Calculated properties

monoclinic AgNCO in P21/m, #11; sX-LDA; calculated energy band gap: 3.41 eV
tetragonal RaCr2Bi2 in I4/mmm, #139, biaxial ε_∥ = -1%, (110) plane; GGA-PBEsol; atomic volume: 27.8 Å^3/atom
triclinic C16H4F6P2O2 in P-1, #2; rVV10 (remark: without LO-TO splitting); highest phonon wavenumber at q = 0 (without LO–TO splitting): 3154 cm^-1
tetragonal perovskite SrZrO3, at 6 GPa; DD-r²SCANH; calculated minimum direct energy gap: 6.254 eV
monoclinic Rb2Pb3Te5 in C2/m, #12; r²SCAN; bulk modulus K: 17 GPa
orthorhombic YCuAlGa in Cmc21, #36; GGA-PBEsol; formation enthalpy: -0.51 eV atom⁻¹
AlB2-type ScB2 in P6/mmm; revTPSS; atomic volume: 9.9 Å^3/atom; vs measured: volume = 10.08 Å³/atom (diffraction)
cubic BaLaPt4 in F-43m, #216; optPBE-vdW; calculated energy band gap: 0.00 eV
tetragonal SrCuMnGe2 in I-4m2, #119; SCAN (remark: doubtful: it includes the strain energy of another functional's geometry); formation enthalpy: -0.46 eV atom⁻¹
orthorhombic Y3GaO6 in Cmc21, #36, +2.4% [100] uniaxial strain, lateral dimensions fixed; PET-MAD-S 1.6+D3(BJ) (machine-learned potential); energy difference ΔE with respect to the unstrained lattice: 5.930 meV atom⁻¹; applied uniaxial stress (σ > 0 for tension): 5.920 GPa
trigonal Ba3Mg4Zn2Sb6 in P31m, #157, uniaxial strain ε = -2.4% along [11-20]; r²SCAN; direction-averaged hole mass m_h (harmonic mean): 0.217 m_e; energy difference ΔE with respect to the unstrained lattice: 3.744 meV atom⁻¹; applied uniaxial stress (σ > 0 for tension): -1.584 GPa
rock-salt InN in Fm-3m; HSE; calculated energy band gap: 1.05 eV; vs measured: InN (P63mc): band gap = 0.7 eV (300 K, direct)
hexagonal SrCuSi in P63/mmc, #194; GGA-PBEsol; formation enthalpy: -0.35 eV atom⁻¹
trigonal KHf2Cl6 in P-31m, #162; GGA-PBEsol; atomic volume: 26.8 Å^3/atom
tetragonal CoPtCu2Al4 in P4mm, #99; SevenNet-0 (machine-learned potential) (remark: without LO-TO splitting); highest phonon wavenumber at q = 0 (without LO–TO splitting): 344 cm^-1
A-La2O3, +2% [11-20] uniaxial strain, lateral dimensions fixed; GGA-PBEsol (remark: doubtful); direction-averaged hole mass m_h (harmonic mean): 1.851 m_e
trigonal Sn2Re2Se5Te3 in P3m1, #156; r²SCAN (remark: doubtful: the average over energy may be far from the value at the Fermi level itself, and can even change the other way); electronic density of states near the Fermi level (within about 0.4 eV): 0.513 states/eV per atom
tetragonal CaB2Te4 in I4/m, #87; rVV10; average electron effective mass: 0.51 m_e
monoclinic C2H6Cu in P21/c, #14; HSE06+D3(BJ); electronic density of states near the Fermi level (within about 0.4 eV): 0.069 states/eV per atom
orthorhombic Li2SiTe3 in Imm2, #44; MACE-MPA-0 (machine-learned potential); formation enthalpy: -0.54 eV atom⁻¹
cubic Ca6AlGaO2 in Fm-3m, #225; DFT-LDA (remark: doubtful: it includes the strain energy of another functional's geometry); formation enthalpy: -1.62 eV atom⁻¹
Sr6As3P in Cm; mTASK; direction-averaged hole mass m_h (harmonic mean): 0.560 m_e
tetragonal Y2Pt2O5 in P42/m, #84; HSE; calculated energy band gap: 3.40 eV
LaSm3N4 in Pm-3m, -3.6% uniaxial strain along [110]; HSE; magnetic moment: 1.88 μB/atom
ZrNbGa in I4/mmm; PET-OMAD-S (machine-learned potential) (remark: without LO-TO splitting); highest phonon wavenumber at q = 0 (without LO–TO splitting): 240 cm^-1
monoclinic In2Al2SeS3 in Cm, #8, Cm site ordering, fraction of unlike pairs = 40%; MACE-MPA-0 (machine-learned potential); atomic volume: 28.5 Å^3/atom
triclinic GaNbO4 in P-1, #2; r²SCAN; calculated energy band gap: 4.03 eV
RbIrPO6 in P312; GGA-PBEsol; electronic density of states near the Fermi level (within about 0.2 eV): 0.530 states/eV per atom; spin polarization P close to the Fermi level: 22.31 %; highest spin moment of any atom: 0.568 Bohr magnetons
rhombohedral Ca4CdSn2 in R-3m, #166, lattice fixed to that of Ca4ZnSn2; r²SCAN; average nearest-neighbor distance ⟨d_NN⟩: 3.243 Å; mean bond length between the Cd site and its 8 nearest neighbours: 3.278 Å
orthorhombic Co5Fe in Cmmm, #65, lattice fixed to that of Cu5Fe; BLYP; electronic density of states near the Fermi level (within about 0.2 eV): 1.049 states/eV per atom; spin polarization P close to the Fermi level: -72.11 %; highest spin moment of any atom: 2.670 Bohr magnetons
triclinic La2AgAuO4 in P-1, #2, uniaxial strain ε = +1% along [010]; HSE; average electron effective mass: 0.59 m_e
orthorhombic Li2O in Pnma, #62, uniaxial strain ε = +1.5% along [001]; HSE (remark: doubtful); direction-averaged hole mass m_h (harmonic mean): 1.443 m_e